Simulation summary

| Crystal | Symmetry | System | Method | Remark | Result | measured |
|---|---|---|---|---|---|---|
| MnPt3 | P4/mmm | +2.4% biaxial strain in the (001) plane | PBEsol | - | lattice constant a 2.805 Å; c-axis lattice parameter 7.445 Å; ρ_calc 18.14 g/cm^3; average nearest-neighbor distance ⟨dNN⟩ 2.679 Å; shortest center-to-vertex distance in the Pt coordination polyhedron 2.637 Å; maximum distance from Pt to its first-shell neighbors 2.807 Å | - |
| AlO | Imm2 | on the lattice of GaO | HSE06 | - | incompressibility 90 GPa | - |
| C3H6N10O3 | P1 | - | r²SCAN+D3(BJ) | - | V/N 9 Å3/atom | volume 9.53 Å³/atom (296 K, diffraction) |
| C26H16Se2 | P2/c | - | r²SCAN+D4 | - | mh* (harmonic average over directions) 4.523 m_0 | - |
| PtCoMnV | Pmmm | - | BLYP | doubtful | heat of formation -0.3 eV per atom | - |
| Co3MnGe2O8 | Imma | - | PBE+U | - | lattice constant a 6.000 Å; unit cell dimension b 12.01 Å; c-axis lattice parameter 8.590 Å | - |
| PtCr2WN | P4/mmm | - | TM | - | heat of formation -0.3 eV per atom | - |
| silver orthoarsenate | C2/c | - | SevenNet-0 (machine-learned potential) | - | incompressibility 55 GPa | - |